{"compound": "alpha-Ti2O3", "method": "HSE06+D3", "lattice constant a [Å]": 5.145, "lattice constant c [Å]": 13.400, "lab value": "a = 5.16, c = 13.57 Å"}
{"compound": "Cs2ZnSn3Se8", "space_group": "P212121, No. 19", "method": "revPBE+D3", "lattice constant a [Å]": 7.814, "lattice constant b [Å]": 12.400, "lattice constant c [Å]": 18.351, "lab value": "a = 7.815, b = 12.653, c = 18.375 Å (293 K, diffraction, on the paper's own axes)"}
{"compound": "β-LiAl", "method": "r2SCAN+rVV10", "lattice constant a [Å]": 6.335, "lab value": "a = 6.37 Å (δ, cubic)"}
{"compound": "InSb2Se4Br", "space_group": "C2/m, No. 12", "method": "SCAN", "lattice constant a [Å]": 21.079, "lattice constant b [Å]": 4.021, "lattice constant c [Å]": 12.174, "cell angle β [degrees]": 118.90, "lab value": "a = 20.772, b = 4.002, c = 11.939 Å (293 K, X-ray diffraction, on the paper's own axes)"}
{"compound": "Heusler Pd2TiSn", "method": "r2SCAN+rVV10", "lattice constant a [Å]": 6.394, "lab value": "a = 6.335 Å (cubic MnCu2Al-type full Heusler, 300 K, powder XRD)"}
{"compound": "CsErZnSe3", "space_group": "Cmcm, No. 63", "method": "PBE", "lattice constant a [Å]": 4.158, "lattice constant b [Å]": 16.283, "lattice constant c [Å]": 10.936, "lab value": "a = 4.117, b = 15.816, c = 10.857 Å (153 K, diffraction, on the paper's own axes)"}
{"compound": "tetragonal Zn3P2", "method": "r²SCAN", "lattice constant a [Å]": 8.030, "lattice constant c [Å]": 11.336, "lab value": "a = 8.1, c = 11.45 Å (tetragonal)"}
{"compound": "D024 ZrPd3", "space_group": "P63/mmc, No. 194", "method": "LAK", "lattice constant a [Å]": 5.759, "lattice constant c [Å]": 9.470, "lab value": "a = 5.612, c = 9.235 Å"}
{"compound": "alpha-Cs3Sb2Cl9", "space_group": "P321, No. 150", "method": "PBE", "lattice constant a [Å]": 7.858, "lattice constant c [Å]": 9.488, "lab value": "a = 7.633, c = 9.345 Å (diffraction)"}
{"compound": "Rb3Nb2AsSe11", "space_group": "Cc", "method": "MS2", "lattice constant a [Å]": 15.133, "lattice constant b [Å]": 13.594, "lattice constant c [Å]": 10.086, "cell angle β [degrees]": 98.78}
{"compound": "K4Ge(P2S6)2", "space_group": "C2/c, No. 15", "method": "r²SCAN", "lattice constant a [Å]": 12.310, "lattice constant b [Å]": 7.940, "lattice constant c [Å]": 23.455, "cell angle β [degrees]": 100.41}
{"compound": "MgNb2O6", "space_group": "Pbcn", "method": "PBE+D3", "lattice constant a [Å]": 14.228, "lattice constant b [Å]": 5.733, "lattice constant c [Å]": 5.035, "lab value": "a = 14.188, b = 5.7, c = 5.033 Å (diffraction, on the paper's own axes)"}
{"compound": "CsSCN", "space_group": "Pnma, No. 62", "method": "r²SCAN", "lattice constant a [Å]": 8.060, "lattice constant b [Å]": 6.307, "lattice constant c [Å]": 8.409, "lab value": "a = 7.978, b = 6.332, c = 8.332 Å (diffraction, on the paper's own axes)"}
{"compound": "KEuPSe4", "space_group": "P21/m, No. 11", "method": "r2SCAN+rVV10", "lattice constant a [Å]": 6.797, "lattice constant b [Å]": 6.902, "lattice constant c [Å]": 8.912, "cell angle β [degrees]": 107.77, "lab value": "a = 6.847, b = 6.952, c = 9.044 Å (crystal structure refinement, on the paper's own axes)"}
{"compound": "Be4Si2O7(OH)2", "space_group": "Cmc21", "method": "rVV10", "lattice constant a [Å]": 8.761, "lattice constant b [Å]": 15.286, "lattice constant c [Å]": 4.609, "lab value": "a = 8.713, b = 15.268, c = 4.568 Å (diffraction, on the paper's own axes)"}
{"compound": "RbBa2P5O15", "space_group": "Pc, No. 7", "method": "HSE06", "lattice constant a [Å]": 8.763, "lattice constant b [Å]": 7.391, "lattice constant c [Å]": 14.050, "cell angle β [degrees]": 128.54}
{"compound": "Pb3Bi(PO4)3", "space_group": "Cc, No. 9", "method": "rVV10", "lattice constant a [Å]": 10.492, "lattice constant b [Å]": 14.802, "lattice constant c [Å]": 9.083, "cell angle β [degrees]": 125.17}
{"compound": "chalcopyrite CuGaS2", "method": "revPBE+D3", "lattice constant a [Å]": 5.279, "lattice constant c [Å]": 10.443, "lab value": "a = 5.347, c = 10.474 Å (chalcopyrite, 298 K)"}
{"compound": "V5Ge3", "space_group": "I4/mcm", "method": "revPBE", "lattice constant a [Å]": 9.623, "lattice constant c [Å]": 4.872, "lab value": "a = 9.566, c = 4.841 Å (polycrystal, powder X-ray diffraction)"}
{"compound": "B2 NiGa", "method": "optB88-vdW", "lattice constant a [Å]": 2.918, "lab value": "a = 2.886 Å (B2)"}
{"compound": "Cs2HfF6", "space_group": "P-3m1, No. 164", "method": "rev-vdW-DF2", "lattice constant a [Å]": 6.376, "lattice constant c [Å]": 4.982, "lab value": "a = 6.39, c = 5 Å (diffraction)"}
{"compound": "PbB4O7", "space_group": "Pmn21, No. 31", "method": "r2SCAN0", "lattice constant a [Å]": 10.800, "lattice constant b [Å]": 4.434, "lattice constant c [Å]": 4.222, "lab value": "a = 10.86, b = 4.463, c = 4.251 Å (293 K, diffraction, on the paper's own axes)"}
{"compound": "ErCl3", "space_group": "C2/m, No. 12", "method": "vdW-DF3-opt2", "lattice constant a [Å]": 6.734, "lattice constant b [Å]": 11.618, "lattice constant c [Å]": 6.293, "cell angle β [degrees]": 110.90}
{"compound": "BaTiSi3O9", "space_group": "P-6c2, No. 188", "method": "revPBE+D3", "lattice constant a [Å]": 6.671, "lattice constant c [Å]": 9.847, "lab value": "a = 6.643, c = 9.757 Å (benitoite)"}